Task: estimate the PBEsol result for the (100) surface of ZrTa4C5 (No. 12) (t_film = 9.1 Å).
Answer: N(E) within ~0.2 eV of EF 0.424 states/eV per atom

Task: estimate the PBEsol result for the (110) surface of Pb3Se2Te (No. 139) (t_film = 9.3 Å).
Answer: mean nearest-neighbour (NN) spacing 3.014 Å, extent of the slab's atomic coordinates along the surface normal 6.436 Å and shortest interatomic distance d_min 2.929 Å

Q: What does vdW-DF give for a substitutional vanadium impurity at the niobium site in NbWS4 (No. 187) (1 in every 4 substituted) (remark: doubtful: it includes the strain energy of another functional's geometry)?
A: The substitution energy is 0.47 eV.

Q: What does PBEsol give for the (11-20) surface of wurtzite AlP (P63mc) (7.7 Å film)?
A: The surface energy γ is 0.89 J/m2.

Task: estimate the r2SCAN result for a neutral Si vacancy (next to 6 Hf and 2 Si) in C49 HfSi2 (Cmcm) (30-atom cell, Si-rich).
Answer: ΔEf 0.64 eV

Task: estimate the PBEsol result for MgSi (No. 2).
Answer: length of lattice vector a 4.326 Å, cell parameter along the b axis 6.254 Å, unit-cell parameter c 8.887 Å, density ρ 2.339 g/cm3, mean nearest-neighbour (NN) spacing 2.558 Å and shortest interatomic distance d_min 2.382 Å

Task: estimate the PBE result for tetragonal InTe.
Answer: E_form -0.29 eV atom⁻¹
As measured, it has a formation enthalpy of -71.2 kJ/mol (298.15 K, direct synthesis in a calorimetric bomb).

Q: What does r2SCAN give for a neutral bromine monovacancy (2-fold site) in BiVP2Br2 (No. 6) (24 atoms/cell)?
A: The N(E) within ~0.4 eV of EF is 0.366 states/eV per atom, the spin polarization ratio near the Fermi energy is 49.38 %, the net μ_spin per cell is 2.526 Bohr magnetons and the largest on-site spin moment is 1.240 Bohr magnetons.

Q: What does PBE give for the (11-20) surface of Li2ZnSi3 (No. 156) (t_film = 4.1 Å)?
A: The mean nearest-neighbour (NN) spacing is 2.436 Å, the extent of the slab's atomic coordinates along the surface normal is 2.737 Å and the shortest interatomic distance d_min is 2.329 Å.

Q: What does PET-MAD-S 1.6 (machine-learned potential) give for trigonal Te (No. 152) (remark: doubtful: it relaxed to a cell whose proportions differ from the given one's by over 8%)?
A: The volume is 36.5 Å^3/atom.
Measurements on Te (P3121) find a volume of 33.77 Å³/atom (diffraction).

Q: What does PBE give for Ga3Al2As2P3 (Cm) (remark: doubtful: the cell isn't fully relaxed)?
A: The average electron effective mass is 0.10 m0.

Task: estimate the HSE06@PBE result for the (11-20) surface of ordered Ga0.5Al0.5N (No. 156) (t_film = 6.3 Å).
Answer: calculated VBM–CBM gap 3.55 eV